Simulation summary

[r2SCAN] tetragonal Ti2W [I4/mmm], +3% biaxial strain in the (001) plane, other dimensions held: density of states within about 0.2 eV of the Fermi level = 1.661 states/eV per atom, mean Fermi velocity = 2.519 10⁵ m/s, energy relative to the unstrained cell = 31.19 meV/atom, mean in-plane stress, positive in tension = 9.261 GPa
[GFN1-xTB (tight binding)] luzonite-type InGa3N4, -1% uniaxial strain along [110]: energy relative to the unstrained cell = 0.520 meV/atom, uniaxial stress, positive in tension = -1.235 GPa
[HSE06] SnPbSi2O8 [Cmm2]: transverse speed of sound in a polycrystal = 4.195 km/s, elastic Debye temperature = 642.4 K
[PET-OMat-S (machine-learned potential)] NbVAu2 [P4/mmm]: elastic constant C44 = 103.1 GPa, Poisson's ratio (Hill average) = 0.332, longitudinal speed of sound in a polycrystal = 4.209 km/s, transverse speed of sound in a polycrystal = 2.114 km/s, elastic Debye temperature = 276.1 K
[r2SCAN] hexagonal Ta3Ti2CN4 [P-6m2]: net moment = 0.13 μB per atom
[DD-r2SCANH] monoclinic KAgO2 [C2/c], +0.5% biaxial strain in the (001) plane: calculated smallest direct gap = 4.311 eV
[PBEsol] trigonal InAl2P2Sb [P3m1] (remark: without LO-TO splitting): top optical phonon = 403 cm⁻¹
[r2SCAN] rhombohedral GeSi6C [R3m], +0.8% uniaxial strain along [1-100]: volume = 18.2 Å³ per atom
[r2SCAN+rVV10] Co4RuWSi4 [Cmmm]: calculated band gap = 0.00 eV
[HSE06] Sc3HfCu2 [P4/mmm]: calculated band gap = 0.00 eV
[r2SCAN] trigonal BaPbSO6 [P312] (remark: doubtful): hole mass (harmonic mean over directions) = 4.614 m_e
[GAM] monoclinic BaCaNi [P2_1/m], +1% uniaxial strain along [100] (remark: without LO-TO splitting): top optical phonon = 173 cm⁻¹
[PBEsol] VIr3 [Pmmn]: density of states within about 0.2 eV of the Fermi level = 0.579 states/eV per atom, energy relative to the P63/mmc structure = 51.49 meV/atom
[SG4] triclinic Zn3CdAl2P2N8 [P1]: hole mass (harmonic mean over directions) = 1.105 m_e
[HSE06] rhombohedral Pt3Cu5 [R-3m] (remark: doubtful): density of states within about 0.2 eV of the Fermi level = 0.318 states/eV per atom
[GFN1-xTB (tight binding)] orthorhombic Al2PAs [Pmc2_1], at 6 GPa: volume = 19.9 Å³ per atom
[r2SCAN] monoclinic Ta2Ti2CN3 [Pm]: energy of formation = -1.19 eV per atom
[SG4] Sn7C3 [Imm2]: density of states within about 0.2 eV of the Fermi level = 0.247 states/eV per atom
[PBEsol] orthorhombic Ta2O5 [Pmmn], -1.6% biaxial strain in the (100) plane: volume = 13.5 Å³ per atom [measured: unstrained Ta2O5 (Pmmm): volume = 12.73 Å³/atom (diffraction)]
[PBEsol] monoclinic Na2SnO3 [C2/c]: volume = 14.7 Å³ per atom
[vdW-DF-cx] tetragonal TaTiSi2P2 [P4mm] (remark: doubtful: it includes the strain energy of another functional's geometry): energy of formation = -0.75 eV per atom
[PBEsol+D3(BJ)] cubic BeCuP [F-43m]: volume = 12.0 Å³ per atom
[r2SCAN] orthorhombic TaNb2W2Mo [Amm2]: energy of formation = -0.08 eV per atom
[RPA@r2SCAN] TaCu2 [I4/mmm]: energy of formation = 0.12 eV per atom